- orthorhombic Hf<sub>5</sub>VPd<sub>4</sub> (Cmmm): PBEsol+DMFT largest lasting magnetic moment of any d shell in the paramagnetic regime 1.778 Bohr magnetons, maximum equal-time d-shell moment 2.495 Bohr magnetons
- KCaI3 (R-3): HSE06 hybrid DFT heat of formation -1.8 eV atom⁻¹
- YMoPb (P4/nmm): SevenNet-l3i5 (machine-learned potential) (remark: doubtful: it relaxed to a cell whose proportions differ from the given one's by over 8%) lowest zone-center optical phonon frequency (negative if imaginary) -107.8 1/cm
- triclinic PbHfSe<sub>3</sub> (P-1): r²SCAN50 theoretical band gap 3.1 eV
- MnSiO3 (R-3), -0.8% biaxial strain in the (0001) plane: OFR2 largest local spin magnetic moment μ<sub>spin</sub> 4.398 Bohr magnetons
- monoclinic AgNCO (P2<sub>1</sub>/m), under biaxial strain of +2% in the (001) plane: r²SCAN+D3(BJ) (remark: without LO-TO splitting) highest Γ-point phonon frequency 2238 1/cm [experiment: unstrained AgNCO (P21/m): highest zone-centre phonon 2152 cm⁻¹ (powder, FT-IR absorption)]
- cubic TaNi<sub>5</sub> (F-43m), under uniaxial strain of +2.4% in the [111] direction, other dimensions fixed: optB88-vdW density of states within about 0.2 eV of the Fermi energy 0.764 states/eV per atom
- Hf3RuZn2 (P4/mmm): PET-OMAD-S (machine-learned potential) Hill-averaged shear modulus G<sub>H</sub> 55.30 GPa, Young's modulus (Voigt–Reuss–Hill average) 145.9 GPa, elastic constant C<sub>11</sub> 194.0 GPa, elastic constant C<sub>12</sub> 105.3 GPa, elastic constant C<sub>13</sub> 113.9 GPa, elastic constant C<sub>33</sub> 159.0 GPa
- monoclinic Ta<sub>2</sub>CdCl<sub>6</sub> (C2/m): HSE06+D3(BJ) (remark: doubtful) density of states within about 0.2 eV of the Fermi energy 0.190 states/eV per atom
- tetragonal Sb<sub>4</sub>AlNAs<sub>4</sub> (I-4): DFT (PBEsol) density of states within about 0.2 eV of the Fermi energy 0.203 states/eV per atom, Hill-averaged shear modulus G<sub>H</sub> 13.02 GPa, Young's modulus (Voigt–Reuss–Hill average) 35.70 GPa, elastic constant C<sub>11</sub> 59.08 GPa, elastic constant C<sub>12</sub> 29.66 GPa, elastic constant C<sub>13</sub> 40.51 GPa
- cubic LiMoOsIn (F-43m): PET-MAD-S 1.6 (machine-learned potential) Hill-averaged shear modulus G<sub>H</sub> 41.65 GPa, Young's modulus (Voigt–Reuss–Hill average) 115.4 GPa, elastic constant C<sub>11</sub> 216.5 GPa, elastic constant C<sub>12</sub> 142.6 GPa, elastic constant C<sub>44</sub> 45.10 GPa, Poisson's ratio (Voigt–Reuss–Hill average) 0.385
- tetragonal VCuPd<sub>2</sub> (I-4m2): RPA@PBEsol (remark: doubtful: it includes the strain energy of another functional's geometry) heat of formation -0.2 eV atom⁻¹
- K3CuC4N4 (R3c): r2SCAN meta-GGA volume 19 Å^3/atom
- tetragonal Mg<sub>6</sub>NiPtPd<sub>4</sub> (I4/mmm), uniaxial [001] strain of -1.6%: DFT (PBEsol) (remark: without LO-TO splitting) highest Γ-point phonon frequency 327 1/cm
- trigonal CaCu<sub>2</sub>Se<sub>2</sub> (P-3m1): DFT (PBEsol) (remark: without LO-TO splitting) highest Γ-point phonon frequency 217 1/cm
- rhombohedral CdMg<sub>3</sub>STe<sub>3</sub> (R3m): PET-MAD-S 1.6 (machine-learned potential) incompressibility 41 GPa
- Mg2LiAlSe4 (magnesium lithium aluminum selenide) (Cm): r2SCAN meta-GGA D<sub>calc</sub> 3.337 g/cm3, avg. NN distance r<sub>NN</sub> 2.442 Å, a-axis lattice constant 15.07 Å, lattice parameter b 4.080 Å, lattice constant c 7.274 Å, cell angle beta (conventional cell) 117.6 deg
- trigonal In<sub>2</sub>Ga<sub>2</sub>PAs<sub>3</sub> (P3m1), uniaxial [0001] strain of +2.4%: DFT (PBEsol) volume 25 Å^3/atom
- VRu2 (Immm), +0.8% biaxial strain in the (100) plane: r2SCAN meta-GGA lowest zone-center optical phonon frequency (negative if imaginary) 75.98 1/cm
- tetragonal Pt<sub>2</sub>IrCu<sub>3</sub> (P4/mmm): vdW-DF2 (remark: doubtful: it includes the strain energy of another functional's geometry) heat of formation 0.1 eV atom⁻¹
- tetragonal Ni<sub>8</sub>Sn (I4/mmm), under biaxial strain of -3% in the (001) plane: r2SCAN meta-GGA (remark: without LO-TO splitting) highest Γ-point phonon frequency 303 1/cm
- AlCu (Cm): r²SCAN+SOC volume 13 Å^3/atom [experiment: AlCu (C2/m): volume 14.03 Å³/atom (diffraction)]
- orthorhombic Ga<sub>4</sub>AsSb<sub>3</sub> (Pmm2): HSE12 theoretical band gap 0.9 eV [experiment: GaAs0.25Sb0.75 (alloy, F-43m): band gap 0.68 eV (polycrystal, 300 K, optical)]
- monoclinic Al<sub>2</sub>TeS (C2/m): r²SCAN+D3(BJ)-ATM average electron effective mass 0.46 m_0
- orthorhombic MnTe (Cmc2<sub>1</sub>), under biaxial strain of +2.4% in the (100) plane: AM05+U magnetic moment per atom 0.0 μB/atom
- cubic HfFe<sub>5</sub> (F-43m), at p = 2.5 GPa: DFT (PBEsol) lowest zone-center optical phonon frequency (negative if imaginary) 171.3 1/cm
- ordered GeS0.5Se0.5Te (#6): HSE06 hybrid DFT (remark: doubtful) theoretical band gap 0.5 eV
- Ca6SnO8 (Fm-3m), on the lattice of Cd6SnO8: r2SCAN meta-GGA avg. NN distance r<sub>NN</sub> 2.224 Å, mean bond length between the Ca site and its 6 nearest neighbours 2.352 Å
- tetragonal NiAl<sub>4</sub>Si (P4/mmm), at the lattice parameters of PtAl<sub>4</sub>Si: PBEsol+DMFT largest lasting magnetic moment of any d shell in the paramagnetic regime 0.036 Bohr magnetons, maximum equal-time d-shell moment 0.970 Bohr magnetons, quasiparticle mass enhancement factor m*/m<sub>b</sub> 1.030
- hexagonal Mo<sub>2</sub>BGe (P6<sub>3</sub>/mmc): PET-OMat-S (machine-learned potential) (remark: without LO-TO splitting) highest Γ-point phonon frequency 627 1/cm
- cubic Ag<sub>3</sub>VTe<sub>4</sub> (P-43m), under biaxial strain of +2% in the (110) plane: HISS lowest zone-center optical phonon frequency (negative if imaginary) 34.86 1/cm
- tetragonal B<sub>3</sub>N<sub>2</sub>As (I-4m2), uniaxial [110] strain of +2.25%: WC theoretical lowest direct band-gap energy E<sub>dir</sub> 0.957 eV